DFT results

compound & symmetry & case & functional & remark & result & measured \\
\hline
HfSr$_2$SiO$_6$ & No. 123 & at 5 GPa & PET-OMat-S (machine-learned potential) & - & average volume per atom 12.0 A^3/atom & - \\
LiCu4PAs2 & P4/mmm & - & PET-OMAD-S (machine-learned potential) & - & incompressibility 54 GPa & - \\
Ta$_2$TiSi$_6$ & No. 21 & - & GGA-PBEsol & - & DOS within ~0.2 eV of E$_F$ 0.235 states/eV per atom & - \\
Lu & No. 194 & - & WC & - & average volume per atom 27.3 A^3/atom & volume = 29.50 Å³/atom (diffraction) \\
ordered Ge$_{0.5625}$Si$_{0.4375}$ & No. 6 & - & GGA-PBEsol & - & average volume per atom 21.6 A^3/atom & - \\
Ni$_2$Na$_4$O$_5$ & No. 70 & - & PBE+U & - & cell parameter a 5.723 Å; lattice parameter b 9.387 Å; lattice parameter c 19.58 Å & - \\
rock salt LaP & No. 225 & -1.2% biaxial strain in the (001) plane & RPBE & without LO-TO splitting & highest-frequency Γ mode without LO–TO splitting 166 1/cm & - \\
HfZrTi2S8 & P3m1 & - & PET-MAD-S 1.6+D3(BJ) (machine-learned potential) & without LO-TO splitting & highest-frequency Γ mode without LO–TO splitting 379 1/cm & - \\